Crystal, Symmetry, Case, Functional, Remark, Result, expt.
VPO5, P42/mbc, "+2% uniaxial strain along [001], other dimensions held", r2SCAN, -, harmonic mean of the directional hole effective masses 4.400 mₑ; E_strain 3.237 meV/atom; uniaxial stress (tension positive) 4.018 GPa, -
monoclinic C8H4N2O2, P21/c, -, evGW0@PBEsol, -, theoretical smallest valence-to-conduction band gap at the same k-point 5.841 eV, -
Co4N, Pm-3m, -, TM, -, density of states within about 0.2 eV of the Fermi energy 1.142 states/eV per atom; spin polarization near the Fermi level -79.16 %; maximum spin magnetic moment on a single atom 2.000 μB, "Co4N (Pm-3m): ordered moment = 1.75 μB (film, for Co, 17 K, polarised neutron reflectivity at 0.5 T)"
Ni2In-type NiMnSi, -, -, LDA, -, net magnetic moment μ 0.63 μ_B/atom, NiMnSi (Pnma): saturation moment per atom = 0.8733 μB (saturation magnetization)
trigonal Mg2HgS2Te, P3m1, -, HSE06, -, volume 26.8 Å³/atom, -
tetragonal CrCa2O3Br, P4/nmm, -, r2SCAN+rVV10, not the ground state, theoretical band gap 1.78 eV, -
tetragonal Ca4SbSe2Cl, I4/mmm, -, MACE-MPA-0 (machine-learned potential), -, formation enthalpy -1.78 eV per atom, -
rhombohedral Mg2Cd3Se4Te, R3m, -, PBEsol, -, elastic constant C33 74.28 GPa; elastic constant C44 12.45 GPa; Voigt-Reuss-Hill Poisson ratio ν_VRH 0.359; polycrystalline longitudinal sound velocity 3.714 km/s; vt (polycrystal) 1.741 km/s; Debye temperature ΘD from the average sound velocity 190.8 K, -
tetragonal HfYSb, P4/nmm, -, PBEsol, -, formation enthalpy -0.80 eV per atom, -
Ba6Re2N6O, R-3, +0.8% biaxial strain in the (0001) plane, SOGGA, -, theoretical band gap 0.00 eV, -
trigonal ordered CdS0.25Te0.75, P3m1, -, vdW-DF-cx, -, volume 31.8 Å³/atom, -
rhombohedral ZnPdO2, R-3m, -, RPA@r2SCAN, -, formation enthalpy -0.79 eV per atom, -
orthorhombic GaInSSe, Pmn21, "+2% biaxial strain in (001), no Poisson relaxation", r2SCAN, -, average nearest-neighbor distance 2.450 angstrom; smallest first-neighbour distance of sulfur 2.404 angstrom; largest S–ligand distance in the first coordination shell 2.547 angstrom, -
RbFeF6, R-3, -, MS1, -, harmonic mean of the directional hole effective masses 4.714 mₑ; maximum spin magnetic moment on a single atom 2.360 μB, -
tetragonal Rh2YSi2, I4/mmm, -, r2SCAN, -, volume 16.3 Å³/atom, -
monoclinic GaRbP, C2/m, -, WC, -, theoretical band gap 0.47 eV, -
orthorhombic Li5NBr2, Immm, "biaxial ε∥ = +3%, (001) plane", MACE-MPA-0 (machine-learned potential), -, "E_strain 5.970 meV/atom; average in-plane normal stress (+ tensile, − compressive) 1.766 GPa", -
orthorhombic Sn2ZrHf5Ge, Amm2, uniaxial [010] strain of +1.2%, PBEsol, -, volume 20.9 Å³/atom, -
tetragonal TlPd8, I4/mmm, -, r2SCAN, -, volume 15.7 Å³/atom, -
orthorhombic AlNbO4 (aluminum niobate), P21212, -, evGW0@r2SCAN, -, theoretical smallest valence-to-conduction band gap at the same k-point 4.481 eV, -
tetragonal GaMn6Ge, P4/mmm, "biaxial ε∥ = -1%, (100) plane", HSEsol, doubtful, volume 15.4 Å³/atom, -
orthorhombic TiWSi2, Pmn21, "biaxial ε∥ = -2.4%, (010) plane", r2SCAN, -, lattice parameter along the a axis 3.887 angstrom; cell length b 6.175 angstrom; c-axis length 4.698 angstrom; volumetric mass density 8.479 g/cc; average nearest-neighbor distance 2.456 angstrom; smallest first-neighbour distance of tungsten 2.454 angstrom, -
orthorhombic ordered In0.4Ga0.6As, Imm2, "biaxial ε∥ = +1%, (001) plane", evGW0@r2SCAN, -, theoretical band gap 0.78 eV, "In0.4Ga0.6As (alloy, F-43m): band gap = 0.9 eV (polycrystal, direct, n-type, extrapolated to 0 K, optical absorption)"
HfFe6Ge6, P6/mmm, -1.6% biaxial strain in the (10-10) plane, PBEsol, doubtful, E_strain 8.029 meV/atom, -